Simulation summary

Q: What does HSE06 give for Cr3Ru (Immm)?
A: The E_f is 0.88 eV atom⁻¹.

Q: What does HSE06 give for YCo2B2 (I4/mmm)?
A: The DOS within ~0.2 eV of EF is 0.239 states/eV per atom.

Q: What does PET-MAD-S 1.6 (machine-learned potential) give for cubic Hf3N4 (I-43d) (-3% uniaxial strain along [110])?
A: The lowest Γ-point phonon frequency excluding acoustic modes (imaginary reported as negative) is 83.90 cm^-1.

Q: What does TASK give for BaSr2S3 (Immm)?
A: The calculated bandgap is 3.32 eV.

Task: estimate the HSE06+D3(BJ) result for VNO2F6 (Cmmm) (at 1 GPa) (remark: without LO-TO splitting).
Answer: highest phonon wavenumber at q = 0 (without LO–TO splitting) 2529 cm^-1

Q: What does GW (G0W0 from PBE) give for Ca4AsP11 (P1) (+1% biaxial strain parallel to (100))?
A: The calculated minimum direct band gap is 1.954 eV.

Task: estimate the PBEsol result for Ga4NAs2Sb (I-42m) (under 1 GPa pressure).
Answer: cell volume per atom 20.0 Å^3/atom

Task: estimate the r²SCAN result for CrIr3 (Pm-3m) (+1% uniaxial strain along [111]) (remark: without LO-TO splitting).
Answer: highest phonon wavenumber at q = 0 (without LO–TO splitting) 198 cm^-1

Task: estimate the r²SCAN+SOC result for CaAg4P2 (R-3m).
Answer: cell volume per atom 18.8 Å^3/atom

Experiment gives unstrained Cu2ZnSiS4 (wurtz-stannite, Pmn21) a smallest direct gap of 3.48 eV (single crystal, E parallel to c, extrapolated to 0 K, piezoreflectance).
Task: estimate the HSE06 result for wurtz-stannite Cu2ZnSiS4 ((001) plane strained biaxially by +1.5%, remaining dimensions unchanged).
Answer: calculated minimum direct band gap 2.546 eV

Q: What does LDA give for PdAuPtSn2 (P3m1)?
A: The E_f is -0.33 eV atom⁻¹.

Q: What does r²SCAN give for Sr6SnO8 (Fm-3m)?
A: The electron effective mass is 0.40 m₀.

Q: What does PBEsol+DMFT give for SrRhP (P-6m2)?
A: The largest screened d-shell local moment in the paramagnetic phase is 0.102 μB, the maximum equal-time d-shell moment is 1.124 μB and the quasiparticle mass renormalization is 1.095.

In experiments on MgZn2O3 (alloy, P63mc), the band gap is 3.99 eV (film, optical transmission).
Q: What does HSE06 give for MgZn2O3 (I-4m2) (under 5 GPa pressure)?
A: The calculated bandgap is 3.27 eV.

Task: estimate the PET-OMat-S (machine-learned potential) result for Fe6SnSi (P4/mmm).
Answer: bulk elastic modulus 148 GPa

Task: estimate the r²SCAN result for Al3SnCu2 (Fmm2).
Answer: E_f -0.03 eV atom⁻¹

Task: estimate the HSE06 result for NaO3 (P21) (at 5 GPa).
Answer: calculated bandgap 0.00 eV

Task: estimate the r²SCAN result for HgBe3S2Se2 (Pmm2) (-0.8% biaxial strain parallel to (001)).
Answer: E_strain 0.876 meV atom⁻¹ and average in-plane normal stress (+ tensile, − compressive) -0.971 GPa

Experiment gives In0.5Al0.5P (zincblende random alloy, F-43m) a smallest direct gap of 2.6 eV (film, low-temperature optical absorption).
Q: What does PBEsol+D3 give for CuPt-type InAlP2 (-3% biaxial strain parallel to (0001))?
A: The calculated bandgap is 0.89 eV.

Q: What does PBEsol give for Y2ScInN4 (Cmmm) ((001) plane strained biaxially by +2.4%, remaining dimensions unchanged)?
A: The calculated minimum direct band gap is 0.679 eV.

Q: What does SOGGA give for Ba2SrAs2 (P-3m1)?
A: The bulk elastic modulus is 35 GPa.

Q: What does HSE06 give for BaNi2P2 (I4/mmm)?
A: The lowest Γ-point phonon frequency excluding acoustic modes (imaginary reported as negative) is -82.27 cm^-1.

Q: What does LAK give for La3Zr2N4 (P-3m1)?
A: The DOS within ~0.2 eV of EF is 0.409 states/eV per atom.

Q: What does MACE-MPA-0 (machine-learned potential) give for Zn2SnGePAs3 (P1)?
A: The cell volume per atom is 24.1 Å^3/atom.